Task: estimate the r²SCAN with spin–orbit coupling result for C10H16Cl2N4O3 (P-1).
Answer: r2SCAN-calculated gap including spin-orbit effects 2.78 eV

Q: What does r²SCAN with spin–orbit coupling give for AgGe2AsS6 (C2/c)?
A: The r2SCAN-calculated gap including spin-orbit effects is 1.30 eV.

Q: What does r²SCAN with spin–orbit coupling give for Ba2PtO3 (Immm)?
A: The r2SCAN-calculated gap including spin-orbit effects is 0.40 eV.

Q: What does r²SCAN with spin–orbit coupling give for Rb2Zn2OS2 (C2/m)?
A: The r2SCAN-calculated gap including spin-orbit effects is 2.88 eV.

Task: estimate the r²SCAN with spin–orbit coupling result for strontium carbonate (SrCO3) (P2_1/m).
Answer: r2SCAN-calculated gap including spin-orbit effects 5.24 eV

Q: What does r²SCAN with spin–orbit coupling give for Ba3As2S8 (P2_1/c)?
A: The r2SCAN-calculated gap including spin-orbit effects is 1.88 eV.

Task: estimate the r²SCAN with spin–orbit coupling result for C18H14N2O5 (Cmc21).
Answer: r2SCAN-calculated gap including spin-orbit effects 2.80 eV

Task: estimate the r²SCAN with spin–orbit coupling result for KGeON (Pca2_1).
Answer: r2SCAN-calculated gap including spin-orbit effects 3.48 eV

Q: What does r²SCAN with spin–orbit coupling give for Rb2CuAuBr2Cl4 (I4/mmm)?
A: The r2SCAN-calculated gap including spin-orbit effects is 0.18 eV.

Task: estimate the r²SCAN with spin–orbit coupling result for cadmium hydrazinium sulfate (Cd(N2H5)2(SO4)2) (P-1).
Answer: r2SCAN-calculated gap including spin-orbit effects 5.19 eV

Task: estimate the r²SCAN with spin–orbit coupling result for Hf2ON2 (P1).
Answer: r2SCAN-calculated gap including spin-orbit effects 2.42 eV

Task: estimate the r²SCAN with spin–orbit coupling result for InCrO4F (C2/m).
Answer: r2SCAN-calculated gap including spin-orbit effects 2.73 eV

Task: estimate the r²SCAN with spin–orbit coupling result for PdSnTe3 (C2/m).
Answer: r2SCAN-calculated gap including spin-orbit effects 0.33 eV

Task: estimate the r²SCAN with spin–orbit coupling result for cesium technetium selenide (Cs4Tc6Se13) (C2/c).
Answer: r2SCAN-calculated gap including spin-orbit effects 1.08 eV

Q: What does r²SCAN with spin–orbit coupling give for tungsten iron germanide (WFeGe) (F-43m)?
A: The r2SCAN-calculated gap including spin-orbit effects is 0.37 eV.

Task: estimate the r²SCAN with spin–orbit coupling result for cesium lanthanum sulfate (CsLa(SO4)2) (P2_1/c).
Answer: r2SCAN-calculated gap including spin-orbit effects 5.19 eV

Q: What does r²SCAN with spin–orbit coupling give for Cs2BrF (P4/nmm)?
A: The r2SCAN-calculated gap including spin-orbit effects is 4.72 eV.

Q: What does r²SCAN with spin–orbit coupling give for strontium sulfide (Sr6S5) (C2/m)?
A: The r2SCAN-calculated gap including spin-orbit effects is 0.36 eV.

Task: estimate the r²SCAN with spin–orbit coupling result for yttrium metaphosphate (YP3O9) (P2_1/m).
Answer: r2SCAN-calculated gap including spin-orbit effects 6.63 eV

Task: estimate the r²SCAN with spin–orbit coupling result for LiBa2CuP2 (P-6m2).
Answer: r2SCAN-calculated gap including spin-orbit effects 0.55 eV

Task: estimate the r²SCAN with spin–orbit coupling result for C6H8Ag2N4O6S (P-1).
Answer: r2SCAN-calculated gap including spin-orbit effects 1.43 eV

When Sb2SeS2 (alloy, Pnma) is measured, the band gap is 1.42 eV (film, optical transmission).
Q: What does r²SCAN with spin–orbit coupling give for Sb2SeS2 (R-3m)?
A: The r2SCAN-calculated gap including spin-orbit effects is 0.55 eV.

Q: What does r²SCAN with spin–orbit coupling give for cesium rhenium sulfide (Cs4Re6S13) (C2/c)?
A: The r2SCAN-calculated gap including spin-orbit effects is 1.55 eV.

Task: estimate the r²SCAN with spin–orbit coupling result for Tl2TiSb2Se6 (C2/m).
Answer: r2SCAN-calculated gap including spin-orbit effects 0.58 eV

Task: estimate the r²SCAN with spin–orbit coupling result for RbSrBr2Cl (Cmcm).
Answer: r2SCAN-calculated gap including spin-orbit effects 5.23 eV

Q: What does r²SCAN with spin–orbit coupling give for rubidium barium zinc oxide (Rb2BaZn2O4) (C2/m)?
A: The r2SCAN-calculated gap including spin-orbit effects is 2.28 eV.

Q: What does r²SCAN with spin–orbit coupling give for VO2F (P1)?
A: The r2SCAN-calculated gap including spin-orbit effects is 1.86 eV.

Q: What does r²SCAN with spin–orbit coupling give for zinc nickel oxide (ZnNi3O7) (R-3)?
A: The r2SCAN-calculated gap including spin-orbit effects is 1.22 eV.

Q: What does r²SCAN with spin–orbit coupling give for C18H14O (P-1)?
A: The r2SCAN-calculated gap including spin-orbit effects is 1.99 eV.

Task: estimate the r²SCAN with spin–orbit coupling result for rubidium strontium aluminum fluoride (RbSrAlF6) (Imma).
Answer: r2SCAN-calculated gap including spin-orbit effects 7.60 eV

Task: estimate the r²SCAN with spin–orbit coupling result for K3NpO4(OH)2 (Pccn).
Answer: r2SCAN-calculated gap including spin-orbit effects 1.37 eV

Task: estimate the r²SCAN with spin–orbit coupling result for alpha-calcium pentafluoroaluminate.
Answer: r2SCAN-calculated gap including spin-orbit effects 8.21 eV